Simulation summary

Q: What does MACE-MPA-0 (machine-learned potential) give for zinc-blende cadmium telluride (ε_[001] = +0.8%, uniaxial)?
A: The softest optical mode frequency at q = 0 (negative if unstable) is 123.0 1/cm.

Task: estimate the MACE-MPA-0 (machine-learned potential) result for rhombohedral In₂GaAlO₆ in R3 (-1.6% isotropic strain within the (0001) plane).
Answer: V/N 11.0 Å^3/atom

Q: What does r2SCAN give for K2PbHfO4 in P-3m1?
A: The electronic density of states near the Fermi level (within about 0.2 eV) is 0.736 states/eV per atom.

Task: estimate the r2SCAN result for orthorhombic Nb₃Cr₃Ga₂ in Pmm2 (remark: doubtful).
Answer: total magnetic moment per atom 0.04 μB/atom

Q: What does MS2 give for tetragonal scandium aluminate (ScAlO₃) in P4/mbm (remark: doubtful: it includes the strain energy of another functional's geometry)?
A: The formation energy is -3.14 eV per atom.

When unstrained CdGa2Se4 (I-4) is measured, the smallest direct gap is 2.5 eV (direct, photoconductivity).
Q: What does PBEsol give for defect chalcopyrite cadmium gallium selenide (+4.5% isotropic strain within the (001) plane)?
A: The calculated minimum vertical band gap is 1.312 eV.

As measured, CdSe (P63mc) has a density of 5.66 g/cm³ (cadmoselite, wurtzite type, X-ray density) and a = 4.3, c = 7.002 Å (wurtzite).
Task: estimate the PBEsol result for wurtzite cadmium selenide in P6₃mc.
Answer: mass density 5.624 g/cm3, average distance from each atom to its closest neighbor 2.636 Å, a 4.308 Å, unit-cell parameter c 7.032 Å and ⟨d⟩ from the Cd site to its 4 NNs 2.638 Å

Q: What does LDA give for monoclinic ordered HgS₀.₂₅Se₀.₇₅ in Cm (remark: doubtful)?
A: The G_Hill is 14.59 GPa, the isotropic Young's modulus in the Voigt–Reuss–Hill (VRH) scheme is 40.39 GPa, the ν (Hill average) is 0.384, the longitudinal wave speed c_L in a polycrystal is 3.086 km s⁻¹, the speed of sound (shear waves, polycrystal) is 1.338 km s⁻¹ and the θ_D from the mean sound velocity is 149.4 K.

Task: estimate the PBEsol result for orthorhombic ZrTaTi₂Si₄ in Pmmm (external pressure of 8 GPa).
Answer: a 3.585 Å, unit-cell edge length b 4.312 Å, unit-cell parameter c 7.531 Å, mass density 6.850 g/cm3, average distance from each atom to its closest neighbor 2.584 Å and shortest Si nearest-neighbour distance 2.568 Å

Task: estimate the PET-OMat-S (machine-learned potential) result for orthorhombic Hf₃Ni₂Si₃ in Cmcm (+0.5% isotropic strain within the (001) plane).
Answer: total energy per atom referenced to zero strain 0.743 meV/atom and average of the two in-plane principal stresses (tension taken as positive) 1.545 GPa

Task: estimate the PBEsol result for orthorhombic GaAlB₂N₄ in Amm2 (ε_[100] = -1%, uniaxial).
Answer: maximum distance from Ga to its first-shell neighbors 1.885 Å and avg. transverse strain ε_T 0.167 %

Task: estimate the PBEsol result for monoclinic CdSnSi₂O₇ in C2.
Answer: m_e* 0.36 m_e

Task: estimate the rVV10 result for trigonal CaAlSiH in P3m1.
Answer: V/N 17.6 Å^3/atom

Q: What does PBEsol give for trigonal ScIn₂YN₄ in P3m1?
A: The B_0 is 118 GPa.

Task: estimate the LDA result for tetragonal ordered HgSe₀.₈Te₀.₂ in I-4m2 (ε_[001] = +2%, uniaxial).
Answer: total energy per atom referenced to zero strain 0.811 meV/atom and σ (uniaxial, tension positive) 0.454 GPa

Q: What does PW91 give for tetragonal PbAu₂O₄ in I4₁/a (remark: doubtful: the gap is so narrow that the bands may be inverted)?
A: The hole effective mass m_h* harmonically averaged over directions is 2.268 m_e.

Q: What does PBE give for tetragonal Nb₂CN in P4/nmm (+4.5% axial strain along [001] at fixed cross-section)?
A: The calculated VBM–CBM gap is 0.00 eV.

Q: What does MACE-MPA-0 (machine-learned potential) give for hexagonal AuNi₃In₂ in P-6m2?
A: The G_Hill is 41.29 GPa, the isotropic Young's modulus in the Voigt–Reuss–Hill (VRH) scheme is 108.4 GPa, the second-order elastic constant C11 is 164.8 GPa, the second-order elastic constant C12 is 81.55 GPa, the second-order elastic constant C13 is 48.26 GPa and the second-order elastic constant C33 is 183.6 GPa.

In the lab, Ga2AlN3 (alloy, P63mc) shows a band gap of 4.09 eV (film, photoluminescence peak).
Q: What does GW (G0W0@PBE) give for trigonal Ga₂AlN₃ in P3m1?
A: The calculated minimum vertical band gap is 3.609 eV.

Task: estimate the PBEsol result for Cs2AgYF6 in Fm-3m.
Answer: m_e* 0.48 m_e

Q: What does PBE give for BAlP2 in P3m1?
A: The formation energy is -0.22 eV per atom.

Q: What does PBEsol give for trigonal ordered Sc₀.₅Al₀.₅N in P3m1?
A: The calculated minimum vertical band gap is 3.104 eV.

Measurements on LiF (Fm-3m) find a band gap of 14.2 eV.
Q: What does GW (G0W0@LDA) give for LiF in Fm-3m?
A: The calculated VBM–CBM gap is 14.08 eV.

Q: What does PBE give for orthorhombic CrFeNi₂ in Pmmm (+1.6% equibiaxial strain in (001), other strain components zero)?
A: The total magnetic moment per atom is 0.00 μB/atom.